First-principles data

r²SCAN gives orthorhombic Ca₂In [Cmcm] (at 4.5 GPa) (remark: doubtful: the cell's symmetry or starting geometry may have kept it from a lower structure) an average volume per atom of 28.8 Å³ per atom. Experiment gives Ca2In (Pnma) at ambient pressure a volume of 32.53 Å³/atom (diffraction).
GGA-PBEsol predicts that orthorhombic Gd₃Ni₃AlGa₂ [Amm2] has a computed bandgap of 0.00 eV.